Simulation summary

Formula, Symmetry, Case, Method, Calculated minimum direct band gap [eV], experiment
4H-SiC, P63mc, +1.2% shear strain between [11-20] and [1-100], DFT (PBE), 3.469, "unstrained SiC (3C, F-43m): smallest direct gap = 6.0 eV (298 K)"
ordered In₀.₇₅Ga₀.₂₅P, P4̄3m, -, DFT (PBE), 0.874, "In0.75Ga0.25P (P63mc): band gap = 1.6 eV (nanostructure, 10 K, photoluminescence assigned to band-to-band emission)"